DFT results

Calculations on WSSe in R3m (P = 2 GPa) with GFN1-xTB (tight binding) yield a volume of 17.1 Å³/atom. With PET-OMat-S (machine-learned potential), we obtain for ZnTa2O6 in P42/mnm (-1.6% uniaxial strain along [110]) a volume of 11.7 Å³/atom. In experiments on unstrained ZnTa2O6 (Pbcn), the volume is 11.32 Å³/atom (diffraction). Calculations on MgZnSn2O6 in R3 with PBE+D3 yield a volume of 11.8 Å³/atom. Calculations on PbPN3 in Amm2 with MACE-MPA-0 (machine-learned potential) yield a volume of 15.2 Å³/atom. Calculations on SnZrS3Se in P3m1 (P = 4.5 GPa) with PBE+D3(BJ) yield a volume of 20.8 Å³/atom. With rev-vdW-DF2, we obtain for Ge2As2Te5 in P3m1 (ordering with P3m1 symmetry, 29% of pairs unlike) a volume of 27.8 Å³/atom. With DFT-PBE, we obtain for GaInAs2 in P4/mmm a volume of 22.5 Å³/atom. Calculations on HgSiBi2 in P3m1 (P = 3 GPa) with DFT-PBEsol yield a volume of 31.8 Å³/atom. Calculations on InSc2 in P6_3/mmc ((10-10) biaxial strain, ε = -1.2%) with PET-OMAD-S (machine-learned potential) yield a volume of 21.9 Å³/atom. With DFT-PBEsol, we obtain for Mg2SiO4 in Fd-3m (-1.6% uniaxial strain along [110]) a volume of 9.3 Å³/atom. Experiment gives unstrained Mg2SiO4 (Fd-3m) a volume of 9.36 Å³/atom (diffraction). With MEAM (force field), we obtain for ε-iron a volume of 11.8 Å³/atom. Experiment gives Fe (Im-3m) a volume of 11.84 Å³/atom (diffraction). Calculations on rock-salt cadmium oxide with DFT (LDA) yield a volume of 12.4 Å³/atom. In the lab, it shows a volume of 12.95 Å³/atom (diffraction).